Computed values

- CuCd2AlS4 (I-4): PET-OMAD-S (machine-learned potential) volume 21.1 Å³/atom
- ordered Al0.5Ga0.5SF (Pm): vdW-DF-C09 volume 19.0 Å³/atom
- ordered AuPSe1.5S0.5 (P1): vdW-DF-cx volume 22.3 Å³/atom
- rubidium potassium lead sulfide RbKPb2S3 (Cm): LDA volume 29.2 Å³/atom
- zinc titanium tin oxide Zn2TiSnO6 (R3): MACE-MPA-0 (machine-learned potential) volume 11.4 Å³/atom
- GaAlSb2 (C2/m): PET-OMat-S+D3(BJ) (machine-learned potential) volume 29.3 Å³/atom
- NiAs-type SnCu (P63/mmc), +2.4% biaxial strain in the (10-10) plane: optB88-vdW volume 21.0 Å³/atom; vs lab value: unstrained SnCu (P63/mmc): volume 19.33 Å³/atom (diffraction)
- Hf-Cd-Ag compound Hf6CdAg5 (Cmm2): PBEsol volume 19.1 Å³/atom
- rhombohedral Se (R-3), 2 GPa: LDA volume 22.5 Å³/atom; vs lab value: Se (R-3) at ambient pressure: volume 27.51 Å³/atom (diffraction)
- Ag-Sn compound Ag5Sn (R32), (10-10) biaxial strain, ε = +3.6%: HSE12s volume 19.4 Å³/atom
- Pt-Cu-Al compound PtCu2Al (F-43m): BEEF-vdW volume 13.7 Å³/atom
- Si3C (R3m), 2.5 GPa: LDA volume 13.8 Å³/atom
- ZnInAl3 (Cm): LDA volume 18.4 Å³/atom
- CsCaP (P4/nmm), -0.5% biaxial strain in the (001) plane: r²SCAN volume 34.7 Å³/atom
- TePBr (P3m1): LDA volume 24.9 Å³/atom
- hafnium zirconium tin selenide HfZrSnSe6 (P312), (0001) biaxial strain, ε = -0.5%: HSE06+D3(BJ) volume 24.2 Å³/atom
- pyrochlore Ca2Ta2O7: MS1 volume 13.1 Å³/atom; vs lab value: volume 12.67 Å³/atom (diffraction)
- Hf-V-Sn compound HfVSn (I4/mmm): SevenNet-0 (machine-learned potential) (remark: doubtful: it relaxed to a cell whose proportions differ from the given one's by over 8%) volume 20.4 Å³/atom
- Nb-Co-Rh compound Nb10CoRh (C2/m), (100) biaxial strain, ε = +1.5%: HSE06 volume 17.0 Å³/atom
- lanthanum aluminum telluride LaAlTe2 (Pm), uniaxial [001] strain of -3.6%: SCAN0 volume 28.7 Å³/atom
- Ga4B2As3Sb3 (P3m1), (0001) biaxial strain, ε = +1.5%: rSCAN (remark: doubtful: the cell isn't fully relaxed) volume 23.3 Å³/atom
- In2AlAsSb2 (I-4m2): LDA volume 30.1 Å³/atom
- NaAlMo2O8 (P-3m1): HSE06 volume 14.2 Å³/atom; vs lab value: NaAlMo2O8 (C2/c): volume 14.07 Å³/atom (diffraction)
- hexagonal diamond Si, (0001) biaxial strain, ε = -1.5%: EDIP (force field) volume 19.6 Å³/atom; vs lab value: unstrained Si (Fd-3m): volume 20.02 Å³/atom (298 K, diffraction)